Calculated properties

r2SCANh predicts that tetragonal O$_4$SiZn$_2$ in I$\bar{4}$2d has a computed width of the largest electronic gap close to E$_F$ of 4.323 eV and a computed energy gap between occupied and unoccupied states of 4.323 eV. In experiments on O4SiZn2 (willemite, R-3), the band gap is 5.4 eV.
r2SCAN+rVV10 gives a neutral silicon-on-tin antisite defect (Si$_{Sn}$) (site 1 of 2) in triclinic Ge$_7$Si$_5$Sn$_2$ in P1 (28-atom cell) a computed width of the largest electronic gap close to E$_F$ of 0.570 eV and a computed energy gap between occupied and unoccupied states of 0.570 eV.
HSE06 gives a neutral cadmium-on-zinc antisite defect (Cd$_{Zn}$) (site 3 of 3) in trigonal ordered Cd$_{0.625}$Zn$_{0.375}$Se in P3m1 (48-atom cell) a computed width of the largest electronic gap close to E$_F$ of 1.644 eV and a computed energy gap between occupied and unoccupied states of 1.644 eV.
HSE06 gives Ge substituting for S in GaS in R-3m (1 in 14) (remark: doubtful) a computed width of the largest electronic gap close to E$_F$ of 1.013 eV. In the lab, GaS (3-layer polytype, R-3m) shows a band gap of 2.55 eV (film, room-temperature photoluminescence).
HSE06 predicts that As substituting for O (site 3 of 3) in Sn2PO4Cl in Ama2 (1 in 24) has a computed width of the largest electronic gap close to E$_F$ of 1.652 eV, a computed energy gap between occupied and unoccupied states of 1.232 eV, a M$_{tot}$ per cell of 1 μB and a largest local magnetic moment (spin contribution) of 0.317 μB.
HSE06 gives Cs substituting for Ba in rock-salt BaO in Fm-3m (1 in 27) a computed width of the largest electronic gap close to E$_F$ of 2.839 eV, a M$_{tot}$ per cell of 1 μB and a largest local magnetic moment (spin contribution) of 0.360 μB. In experiments on undoped BaO (Fm-3m), the band gap is 3.9 eV.
HSE06 predicts that monoclinic HgMg$_3$S$_6$Zn$_2$ in Cm has a computed width of the largest electronic gap close to E$_F$ of 2.799 eV and a computed energy gap between occupied and unoccupied states of 2.799 eV.
HSE06 predicts that a tellurium-for-sulfur substitution (Te$_{S}$) (site 1 of 5) in triclinic Ba$_3$Cs$_2$Cu$_2$S$_{10}$Sb$_2$ in P$\bar{1}$ (1 in 20) has a computed width of the largest electronic gap close to E$_F$ of 2.321 eV and a computed energy gap between occupied and unoccupied states of 2.321 eV.
M08-HX predicts that a neutral gallium vacancy (V$_{Ga}$) (site 1 of 4) in trigonal AlAs$_2$Ga$_2$P in P3m1 (48-atom cell) (remark: doubtful: the moment doesn't fit the electron count, so bands are partly filled on this k-mesh) has a computed width of the largest electronic gap close to E$_F$ of 0.945 eV, a computed energy gap between occupied and unoccupied states of 0.000 eV, a M$_{tot}$ per cell of 1.5 μB and a largest local magnetic moment (spin contribution) of 0.352 μB.
r²SCAN predicts that C substituting for N (4-fold site) in NaN3 in R-3m (1 in 39) has a computed width of the largest electronic gap close to E$_F$ of 3.409 eV.
WC predicts that cubic LiNbOsSn in F$\bar{4}$3m has a computed width of the largest electronic gap close to E$_F$ of 0.306 eV and a computed energy gap between occupied and unoccupied states of 0.306 eV.
PBEsol predicts that Pb substituting for Li (6-fold site) in Li2MgCoF6 in R3 (1 in 8) has a computed width of the largest electronic gap close to E$_F$ of 1.119 eV and a computed energy gap between occupied and unoccupied states of 0.000 eV.